Simulation summary

rhombohedral KBe₂BO₃F₂ (space group #155), under an applied pressure of 15 GPa; r2SCAN; me* 3.43 mₑ
trigonal ordered VS₀.₅Se₁.₅ (space group #156); PBE+D3(BJ); total magnetic moment per atom 0.27 μ_B/atom
orthorhombic Pb₃SSe₂ (space group #71); PBE; lattice parameter a 4.344 angstrom; unit-cell parameter b 6.156 angstrom; lattice parameter c 13.04 angstrom; volumetric mass density 7.728 g cm⁻³; mean NN distance 3.047 angstrom
CoAgCu2 (space group Pmm2), +0.8% uniaxial strain along [001]; EAM (force field); average volume per atom 13.3 A^3/atom
WMoSe2Te2 (space group Pm), +2% uniaxial strain along [100]; PBE; average DOS within approximately ±0.4 eV of the Fermi level 0.329 states/eV per atom
HfTe₂, ultrathin sheet; HSEsol (remark: doubtful: so small a gap may close between the k-points); calculated E_gap 0.08 eV
orthorhombic W₆Mo (space group #69); GFN1-xTB (tight binding); GH 124.3 GPa; VRH-averaged elastic modulus E 318.8 GPa; isotropic Poisson ratio (VRH) 0.282; polycrystalline longitudinal elastic wave velocity vl 4.988 km/s; isotropic aggregate VS 2.749 km/s; θD from elastic constants 352.8 K
monoclinic Li₄TiCO₆ (space group #5); r2SCAN (remark: doubtful); me* 8.08 mₑ
hexagonal Au₃Ni₃Sn₂ (space group #187); PBEsol (remark: doubtful); mean NN distance 2.688 angstrom
rock-salt AgCl (space group #225), under an applied pressure of 2 GPa; PBEsol; harmonic mean of the directional hole effective masses 0.604 mₑ
KNCO (space group R3m); LDA; calculated smallest valence-to-conduction band gap at the same k-point 4.415 eV
Sn₂BiNbO₆, ultrathin sheet, in-plane εxx = εyy = +0.8%; HSE06; ionization energy 6.11 eV
monoclinic ordered SnS₀.₂₅Se₀.₂₅Te₀.₅ (space group #6); rVV10; formation energy -0.38 eV atom⁻¹
rhombohedral ordered Mg₀.₇₅Zn₀.₂₅O (space group #166); PBE; volumetric mass density 4.313 g cm⁻³; mean NN distance 2.127 angstrom; lattice parameter a 3.022 angstrom; lattice parameter c 29.55 angstrom; min. NN distance for Zn 2.166 angstrom
tetragonal Lu₂ScAlO₆ (space group #87), under an applied pressure of 4 GPa; r2SCAN; calculated smallest valence-to-conduction band gap at the same k-point 4.134 eV
Cd3MgCu2O6 (space group P31m); WC; average DOS within approximately ±0.4 eV of the Fermi level 0.505 states/eV per atom; DOS spin polarization near EF -58.92 %; maximum atom-resolved spin moment 0.578 μ_B
rhombohedral ordered ZnSn₀.₅Ge₀.₅O₃ (space group #146), biaxially strained by -1.6% in the (0001) plane; PBEsol; calculated smallest valence-to-conduction band gap at the same k-point 1.462 eV
orthorhombic LiCrTiO₄ (space group #74), biaxially strained by +2.4% in the (010) plane; PBEsol; total magnetic moment per atom 0.00 μ_B/atom
orthorhombic tridymite (SiO2) (space group C2221); non-SCC DFTB (tight binding) (remark: without LO-TO splitting); ω_max(Γ) 1241 1/cm; vs experiment: SiO2 (rutile (stishovite), P42/mnm): highest zone-centre phonon = 967 cm⁻¹ (Raman scattering)
monoclinic HfWMo₂N₄ (space group #10), +4.5% shear deformation between [010] and [100]; PBE; calculated E_gap 0.00 eV
tetragonal ordered GaP₀.₇₅As₀.₂₅ (space group #115), (001) biaxial strain, ε∥ = -2.4%, ε⊥ = 0; LDA (remark: without LO-TO splitting); ω_max(Γ) 402 1/cm
tetragonal La₂CoAlO₆ (space group #123); SevenNet-0 (machine-learned potential); average volume per atom 11.4 A^3/atom
hexagonal InVTe₄ (space group #187), alternating spin-up and spin-down (10-10) planes; PBE+D3(BJ); average volume per atom 26.5 A^3/atom
trigonal ordered WS₁.₅Te₀.₅ (space group #164), 5% unlike-species pairs, P3m1 ordering; r2SCAN (remark: doubtful: it includes the strain energy of another functional's geometry); formation energy -0.62 eV atom⁻¹